Calculated properties

Crystal	Symmetry	System	Functional	Remark	Result	experiment
La2O(CN2)2	C2/c	-	r²SCAN+rVV10	-	mean atomic volume 13.7 Å3/atom	volume 13.86 Å³/atom (diffraction)
CuNb8Mo3O30(O2)	P1	-	DFT-r2SCAN	the magnetic order is undecided	magnetic moment 0.02 μ_B/atom	-
Hf3Fe8Sn	R3m	-	DFT-r2SCAN	-	mass density 10.55 g/cc; energy relative to competing phases -4 meV/atom; cohesive energy 5.17 eV per atom; DOS at EF 0.38 per eV per atom	-
Ti6Ni7Ga16	Fm-3m	-	DFT-r2SCAN	-	enthalpy of formation -0.45 eV per atom	-
baddeleyite-type NbON	P21/c	-	r²SCAN, without spin-orbit coupling, at 300 K	-	conduction-band density of states effective mass 1.29 m0; m*_DOS,h 3.12 m0	-
ZnGaPS	Pmm2	-	HSE06+D3	-	enthalpy of formation -0.64 eV per atom	-
ordered GeTe0.25Se0.75	Pmn21	-	r²SCAN+rVV10	-	mean atomic volume 24.2 Å3/atom	-
ditantalum silicide	I4/mcm	(310) surface	DFT-r2SCAN	-	surface energy 3.08 J m-2	-
Ti5N2	C2/c	(100) surface	DFT-r2SCAN	-	surface energy 2.35 J m-2	-
YMg4Cu	Cmmm	(110) surface	RPBE	-	Ead of H using RPBE -0.206 eV; RPBE-calculated adsorption energy E_ads for CO -0.59 eV; H adsorption energy minus CO adsorption energy (RPBE) 0.39 eV	-
(NO2)2(S3O10)	Cc	-	r²SCAN+rVV10	-	enthalpy of formation -0.86 eV per atom	-
Sr2SnS4	Ama2	-	DFT-HSE06	-	computed minimum direct band gap 3.60 eV; computed SOC-corrected band gap 3.56 eV	-